Simulation summary

Q: What does DFT-r2SCAN give for Ca3Be2(HPO4)2(PO4)2·4H2O (P-1)?
A: The energy above hull is 0.0 meV/atom, the cohesive energy is 4.98 eV/atom and the density is 2.58 g/cm³.
Experimentally, Ca3Be2(HPO4)2(PO4)2·4H2O (P-1) has a density of 2.56 g/cm³ (parafransoletite, X-ray cell).

Task: estimate the r2SCAN+rVV10 result for Y6GaTe3Se2 (C2/m, monoclinic).
Answer: interband ε2 (0.5 eV) 13, interband ε2 (0.75 eV) 5.0, interband ε2 (1 eV) 7.7, interband ε2 (1.25 eV) 8.6, interband ε2 (1.5 eV) 9.4 and interband ε2 (2 eV) 6.7

Task: estimate the r2SCAN+rVV10 result for Rb3Y2AcSe6 (C2/m).
Answer: mean Bader charge (Rb) 0.79 e, mean Bader charge (Y) 1.99 e, mean Bader charge (Ac) 2.00 e and mean Bader charge (Se) -1.39 e

Task: estimate the r2SCAN+U result for BaSm2CoO5 (Immm, orthorhombic).
Answer: volume 14.5 Å³/atom
Experiment gives BaSm2CoO5 (Immm) a volume of 14.54 Å³/atom (diffraction).

Q: What does DFT-r2SCAN give for ZrAgB (P-3m1)?
A: The interband ε2 (0.5 eV) is 132, the interband ε2 (0.75 eV) is 65, the interband ε2 (1 eV) is 32, the interband ε2 (1.25 eV) is 29, the interband ε2 (1.5 eV) is 27 and the interband ε2 (2 eV) is 14.

Q: What does DFT-r2SCAN give for CrIrAl2 (Fm-3m, cubic)?
A: The magnetisation is 0.69 T and the spin polarisation at Fermi level is 70 %.

Task: estimate the r2SCAN+rVV10 result for RbTlCuBr4 (P-1, triclinic).
Answer: nearest neighbours (Cu–Br) 2.34 Å, nearest neighbours (Tl–Br) 3.29 Å and nearest neighbours (Rb–Br) 3.34 Å

Task: estimate the DFT-r2SCAN result for Eu(CH3ON)2(HCO2)3 (C2).
Answer: magnetisation 0.27 T